| compound | symmetry | theory | remark | result | lab value |
|---|---|---|---|---|---|
| Mn4Co3Ni2Al6 | I4/mmm, no. 139 | r²SCAN | - | density 6.08 g/cm³; cohesive energy 4.29 eV/atom; states at Fermi level 0.463 per eV per atom | - |
| BaFe2P2 | I4/mmm, no. 139 | r²SCAN | - | strain at the best match to Fe(001) that keeps its symmetry 4.0 %; smallest cell that fits Fe(001) within 2% 74 Å²; strain at the best simple match to Fe(001) 4.0 % | - |
| NiFeN | P4/mmm, no. 123 | r²SCAN | - | formation energy -0.03 eV per atom | - |
| rutile FeF2 | P42/mnm | r²SCAN+U | - | net magnetic moment 0.00 μB per atom | FeF2 (amorphous): saturation moment per atom = 1.3 μB (film, approximate; saturated at high field, below 21 K, magnetization) |
| RbFe2F6 | P42/mmc, no. 131 | r²SCAN+U | - | formation energy -2.71 eV per atom | - |
| Sr2FeZn3As4 | P3m1, no. 156 | r²SCAN | - | largest atomic moment 3.18 μB; magnetisation 0.00 T; size of the spin polarisation at Fermi level 0.0 %; lead of parallel spins over the best other order -137 meV per magnetic atom | - |
| Cs2RbMoO3F3 | R3m, no. 160 | HSE06 | - | theoretical band gap 5.56 eV | - |
| KMnSb | P4/nmm, no. 129 | PBE | - | largest atomic moment 3.90 μB; magnetisation 0.00 T; lead of parallel spins over the best other order -347 meV per magnetic atom | ordered moment = 4 μB (for Mn, give or take 0.1, at 11 K, by neutron diffraction, on a powder) |
| full-Heusler Ni2MnAl | - | r²SCAN | - | formation energy -0.50 eV per atom | Ni2MnAl (alloy, Pm-3m): formation enthalpy = -128 kJ/mol (high-temperature direct reaction calorimetry) |
| CrO | P4/mmm | r²SCAN | the magnetic order is undecided | net magnetic moment 0.00 μB per atom | - |
| MnFe4Co5 | P4/mmm, no. 123 | r²SCAN | - | theoretical band gap 0.00 eV | - |
| MnMo2Cl6 | P42/mmc | r²SCAN+U | - | theoretical least direct gap 2.59 eV | - |